First-principles data

With PET-OMat-S (machine-learned potential), we obtain for Ga<sub>7</sub>PSb<sub>6</sub> (R3m, #160) (remark: without LO-TO splitting) a highest optical phonon frequency at Γ of 325 cm^-1. With PBEsol, we obtain for Co2PtNi2 (R3m) (+2.4% biaxial strain in the (11-20) plane) a lattice parameter a of 2.606 angstrom, a unit-cell edge length c of 31.28 angstrom, a calculated density of 11.88 g/cc, a mean NN distance of 2.478 angstrom, a shortest Ni–neighbor distance in the first coordination shell of 2.484 angstrom and a largest Ni–ligand distance in the first coordination shell of 2.715 angstrom. With PBE, we obtain for Sc2GaAlO6 (Cm) a calculated lowest direct bandgap of 4.023 eV. Calculations on an atomically thin sheet of CrSiTe<sub>3</sub> (chromium silicon telluride) (+2% biaxial strain in its plane) with HSE06 yield an E<sub>vac</sub> − E<sub>VBM</sub> of 5.63 eV. Calculations on Sn<sub>3</sub>CdO<sub>4</sub> (P4mm, #99) with MACE-MPA-0+D3(BJ) (machine-learned potential) (remark: without LO-TO splitting) yield a highest optical phonon frequency at Γ of 483 cm^-1. With PBEsol, we obtain for VTa<sub>3</sub>S<sub>10</sub> (Amm2, #38) (remark: doubtful) a directional harmonic mean hole mass ⟨1/m<sub>h</sub>*⟩⁻¹ of 0.726 m0. Calculations on CoRh (R-3m, #166) (+1.5% biaxial strain in the (0001) plane) with PBE yield a volume of 13.1 A^3/atom. Calculations on GaAgSeTe (Fmmm, #69) with PBE yield a ΔH<sub>f</sub> of -0.19 eV/atom. Calculations on TaSrO<sub>3</sub> (Pm-3m, #221) (on the lattice of BaTaO3) with MACE-MPA-0 (machine-learned potential) yield a lowest optical phonon frequency at Γ (imaginary shown as negative) of 41.64 cm^-1. With PBEsol, we obtain for Zn<sub>2</sub>PH (P-6m2, #187) (at 4 GPa) a N(E) within ~0.2 eV of E<sub>F</sub> of 0.075 states/eV per atom. Calculations on hexagonal Ni2In (P63/mmc) with revPBE yield a volume of 14.8 A^3/atom. Experimentally, it has a volume of 12.97 Å³/atom (diffraction). Calculations on AlInPAs (R3m, #160) (-2% biaxial strain in the (0001) plane) with PBEsol yield an elastic strain energy of 8.925 meV atom⁻¹ and a half-trace of the in-plane stress tensor (compression negative) of -3.027 GPa. With GLLB-SC, we obtain for NaCl-type silver iodide a calculated lowest direct bandgap of 2.772 eV. Experimentally, AgI (P63mc) has a band gap of 2.8 eV. With PW91, we obtain for PdSi (Pm-3m) a ΔH<sub>f</sub> of -0.24 eV/atom. In experiments on PdSi (Pnma), the formation enthalpy is -54 kJ/mol, or -0.28 eV/atom. Calculations on CsCl-type ruthenium monosilicide (Pm-3m, #221) (+1.5% biaxial strain in the (110) plane) with r2SCAN yield a N(E) within ~0.2 eV of E<sub>F</sub> of 0.111 states/eV per atom, an elastic strain energy of 7.128 meV atom⁻¹ and a half-trace of the in-plane stress tensor (compression negative) of 6.252 GPa. Calculations on AgInCuSn (Pm) (at 3 GPa) with PBEsol yield a lattice parameter a of 5.424 angstrom, a b lattice parameter of 4.205 angstrom, a unit-cell edge length c of 6.601 angstrom, a calculated density of 8.937 g/cc, a mean NN distance of 2.683 angstrom and a shortest Ag–neighbor distance in the first coordination shell of 2.657 angstrom. Calculations on Na4AsBr (No. 139) (biaxially strained by -3% in the (001) plane) with vdW-DF-C09 yield a lowest optical phonon frequency at Γ (imaginary shown as negative) of 35.59 cm^-1. With PBE, we obtain for CoNbSi2 (Pmmm) (remark: without LO-TO splitting) a highest optical phonon frequency at Γ of 406 cm^-1. With r2SCAN, we obtain for ordered Ge<sub>0.25</sub>Si<sub>0.75</sub>O<sub>2</sub> (C2/m, #12) a directional harmonic mean hole mass ⟨1/m<sub>h</sub>*⟩⁻¹ of 1.257 m0. Calculations on K$_2$BaSnO$_4$ (C2/m, #12) (under biaxial strain of +3.6% in the (100) plane) with PBE yield a calculated E<sub>gap</sub> of 1.55 eV. With MACE-MPA-0 (machine-learned potential), we obtain for Sn<sub>2</sub>CoMgH<sub>6</sub> (Amm2, #38) (remark: doubtful: it relaxed to a cell whose proportions differ from the given one's by over 8%) a lowest optical phonon frequency at Γ (imaginary shown as negative) of -359.5 cm^-1. With PBEsol, we obtain for ordered Sc<sub>0.6</sub>Al<sub>0.4</sub>N (C2/m, #12) (-3% biaxial strain in the (100) plane) (remark: doubtful: the gap is so narrow that the bands may be inverted) a m<sub>e</sub>* of 0.27 m0. Calculations on Fe<sub>17</sub>Sc<sub>2</sub>C<sub>3</sub> (R-3m, #166) with PET-OMat-S (machine-learned potential) yield a volume of 11.8 A^3/atom. With GFN1-xTB (tight binding), we obtain for AlGa<sub>5</sub>P<sub>2</sub>As<sub>4</sub> (R3, #146) a c<sub>44</sub> of 25.71 GPa. With GFN1-xTB (tight binding), we obtain for MgTi2O5 (Cmc21) a volume of 10.0 A^3/atom. Experiment gives MgTi2O5 (Cmcm) a volume of 11.37 Å³/atom (diffraction). Calculations on SnGeSiS<sub>6</sub> (Cc, #9) (at 3 GPa) with PBE (remark: doubtful) yield a directional harmonic mean hole mass ⟨1/m<sub>h</sub>*⟩⁻¹ of 0.992 m0. Calculations on Cu2MnSnO4 (I-42m) with PBE yield a maximum local spin moment of 4.201 μB. Calculations on Pd<sub>2</sub>Ag<sub>3</sub>LiH<sub>4</sub> (Amm2, #38) (-1% uniaxial strain along [100]) with PBE yield a volume of 11.4 A^3/atom. Calculations on PtPbCSn (P3m1, #156) with MACE-MPA-0 (machine-learned potential) yield a volume of 21.5 A^3/atom. Calculations on NiCoRuSi<sub>6</sub> (P3m1, #156) with MACE-MPA-0 (machine-learned potential) yield a c<sub>44</sub> of 41.85 GPa. Calculations on Sc<sub>7</sub>Mg (P-6m2, #187) (+2.4% biaxial strain in the (0001) plane) with LDA yield a lattice parameter a of 6.563 angstrom, a unit-cell edge length c of 4.956 angstrom, a calculated density of 3.045 g/cc, a mean NN distance of 3.113 angstrom, a shortest Mg–neighbor distance in the first coordination shell of 3.134 angstrom and a largest Mg–ligand distance in the first coordination shell of 3.282 angstrom. Calculations on Co (cobalt) (Fm-3m, #225) with WC yield a N(E) within ~0.2 eV of E<sub>F</sub> of 1.121 states/eV per atom, a mean carrier speed at the Fermi energy of 3.881 10⁵ m/s, a spin polarization near E<sub>F</sub> of -73.27 % and a maximum local spin moment of 1.731 μB. As measured, Co (cubic close-packed (fcc), nanocrystalline, Fm-3m) has an ordered moment of 1.8 μB (film, 21.6 nm, for Co, 300 K, SQUID magnetometry).